zincblende Si₀.₅Ge₀.₅(110) surface, H-passivated thin film, t = 9.8 Å by PW91 → calculated smallest direct gap 1.096 eV
rhombohedral Sb₂Se₂Te in R-3m, 2D sheet, 1L by PBE+D3 → calculated smallest direct gap 1.086 eV
rocksalt PbSe(110) surface in Fm-3m, thickness t = 8.8 Å by HSE06 → calculated smallest direct gap 1.792 eV [experiment: bulk PbSe (rocksalt, Fm-3m): smallest direct gap = 0.29 eV (300 K)]
orthorhombic ordered W₀.₅Mo₀.₅Se₂ in Pmma, 2D sheet, 1L by PBE+D3(BJ) → calculated smallest direct gap 1.528 eV [experiment: bulk W0.5Mo0.5Se2 (alloy, P63/mmc): smallest direct gap = 1.56 eV (optical absorption at room temperature)]
4H-SnS2 in P63mc, sheet, 2 layers by PBE+D3(BJ) → calculated smallest direct gap 1.670 eV [experiment: bulk SnS2 (CdI2 type (C6), P-3m1): smallest direct gap = 2.88 eV (direct transition, optical absorption)]
rhombohedral BiSbSe₃ in R3m, 2D sheet, 1L by r2SCAN → calculated smallest direct gap 1.270 eV
monoclinic Ga₂AlP₂As(010) surface in Cm, thickness t = 3.9 Å by PBE0@PBE → calculated smallest direct gap 3.475 eV
monoclinic MoCrO₅S in Pm by HSEsol → calculated smallest direct gap 2.218 eV
In2NAs in P3m1, (11-20) surface, 3.9 Å film by PBEsol → calculated smallest direct gap 1.400 eV
orthorhombic LiNO₂(110) surface in Imm2, thickness t = 13.9 Å by HSE06@PBE → calculated smallest direct gap 4.039 eV
monoclinic GaAl₂As₂Sb(010) surface in Cm, thickness t = 6.3 Å by PBE → calculated smallest direct gap 0.572 eV
Ca2SnO4 in Pbam by HSE06@PBE → calculated smallest direct gap 4.543 eV [experiment: band gap = 5.05 eV]
orthorhombic TiWO₅(100) surface in Pmn2₁, thickness t = 5.7 Å by HSEsol → calculated smallest direct gap 3.760 eV
rhombohedral ordered AlP₀.₅Sb₀.₅(11-20) surface in R3m, thickness t = 12.4 Å by PBE0@PBE → calculated smallest direct gap 2.321 eV
YAlO3 in R-3c, (11-20) surface, 7.9 Å film by LDA → calculated smallest direct gap 3.912 eV
Al2TeSe in R3m, sheet, 1 layer by PBE+D3(BJ) → calculated smallest direct gap 1.937 eV